Computed values

Q: What does r2SCAN give for Li2PO2N (100) in Cmc2_1?
A: The VBM depth below vacuum is 5.30 eV.

Task: estimate the r2SCAN+rVV10 result for NH4Mo3S6·NH3 in P-1.
Answer: total magnetic moment per atom 0.00 μ_B/atom

Q: What does r2SCAN give for YRh2P2 in I4/mmm?
A: The E_f is -1.19 eV per atom.

Task: estimate the r2SCAN result for Lu2RuAl in P4/mmm.
Answer: K0 97 GPa

Q: What does r2SCAN+rVV10 give for ordered YMg0.5Cd1.5AsSe2 in Cm?
A: The calculated density is 5.37 g/cm^3, the formation energy ΔEcp relative to the most competing phases is 47 meV per atom and the atomization energy per atom is 3.79 eV per atom.

Q: What does r2SCAN give for Ni2Sn in P6_3/mmc?
A: The calculated density is 9.61 g/cm^3, the formation energy ΔEcp relative to the most competing phases is 84 meV per atom, the atomization energy per atom is 4.28 eV per atom and the density of states at the Fermi level is 0.60 per eV per atom.

Q: What does derived from HSE06, and from the study of self-trapping (r2SCAN, with the carrier's self-interaction removed), with any spin-orbit correction give for InAs3O9 in Cc?
A: The calculated energy gap, corrected for any spin-orbit coupling, minus the depth of the self-trapped hole (STH) state measured from the VBM is 2.33 eV.

Task: estimate the r2SCAN result for Mg3NiGa3 in C2/m.
Answer: total magnetic moment per atom 0.00 μ_B/atom

When TiSi2 (Fddd) is measured, the formation enthalpy is -170 kJ/mol (give or take 0.029, by high-temperature calorimetry).
Q: What does HSEsol give for C49-TiSi2?
A: The E_f is -0.65 eV per atom.

Q: What does r2SCAN give for Lu6V36C35 in C2/m?
A: The atomic volume is 10.4 Å³/atom.

Task: estimate the HSE06 result for Mg7HfSn7GeF48 in R3.
Answer: calculated bandgap energy 4.79 eV

Q: What does r2SCAN give for ordered ZnSe0.5S0.5 in Pna2_1?
A: The E_f is -0.91 eV per atom.

Task: estimate the r2SCAN result for SrCu9Al4 in R3c.
Answer: G 31 GPa and Young modulus 86 GPa

Task: estimate the r2SCAN result for Ir4Al5 in I4/mmm.
Answer: E_f -0.91 eV per atom

Task: estimate the r2SCAN result for PdBi3 in Cmce (no spin).
Answer: calculated density 11.24 g/cm^3, atomization energy per atom 2.81 eV per atom and density of states at the Fermi level 0.491 per eV per atom

Q: What does RPBE give for the (001) surface of La3GeTe2 in Immm?
A: The RPBE ΔE_ads(*H) is 0.03 eV.